DFT results

[PET-MAD-S 1.6 (machine-learned potential)] orthorhombic HfTi2GeO8 (Pmmm): atomic volume = 10.7 Å^3/atom
[r2SCAN+rVV10] RaTe (Fm-3m): atomic volume = 46.9 Å^3/atom
[SevenNet-l3i5 (machine-learned potential)] V2Pt3Zn (P4/mmm), -0.75% uniaxial strain along [001]: atomic volume = 14.4 Å^3/atom
[r²SCAN] ZrNbGaC (P-6m2): atomic volume = 15.6 Å^3/atom
[MS1] orthorhombic calcium scandium oxide (Ca2ScO3) (Immm): atomic volume = 13.0 Å^3/atom
[LDA] monoclinic CsSnH2Br (Cm): atomic volume = 25.9 Å^3/atom
[HSE06] tetragonal intermetallic NbNi2Cu (P4/mmm): atomic volume = 12.7 Å^3/atom
[PET-OMat-S (machine-learned potential)] monoclinic wolframite-type copper tungstate, +1% biaxial strain in the (010) plane (remark: not the ground state): atomic volume = 11.6 Å^3/atom; vs measured: unstrained CuWO4 (P-1): volume = 11.10 Å³/atom (diffraction)
[r²SCAN] orthorhombic ordered LiTa0.5Nb0.5O3 (Imm2): atomic volume = 12.4 Å^3/atom
[HSE03] rhombohedral iron aluminum hydride (FeAlH6) (R-3): atomic volume = 7.3 Å^3/atom
[HSE06+D3] Hf2SnSe6 (P-3m1), +1% biaxial strain in the (0001) plane: atomic volume = 26.3 Å^3/atom
[r²SCAN] Ti2AgAl3 (R-3m): atomic volume = 16.2 Å^3/atom
[SG4] tetragonal cobalt distannide (I4/mcm), +3% uniaxial strain along [110]: atomic volume = 18.0 Å^3/atom; vs measured: unstrained CoSn2 (I4/mcm): volume = 18.42 Å³/atom (diffraction)
[PET-OMat-S (machine-learned potential)] tetragonal ruthenium nickel palladium silicide (Ru4NiPd3Si4) (I-42m): atomic volume = 13.9 Å^3/atom
[PET-OMat-S (machine-learned potential)] C49 zirconium disilicide: atomic volume = 16.8 Å^3/atom; vs measured: volume = 16.71 Å³/atom (diffraction)
[PBEsol] BaHfN2 (P4/nmm): atomic volume = 17.5 Å^3/atom